Computed values

Formula  Symmetry  Functional  Remark  Result  measured
cubic PbF$_2$  No. 225  optB86b-vdW  -  volume 17.5 Å³ per atom  volume = 17.38 Å³/atom (diffraction)
alpha-MnS  -  vdW-DF3-opt2  in its own antiferromagnetic order  net moment 0.00 μB per atom  -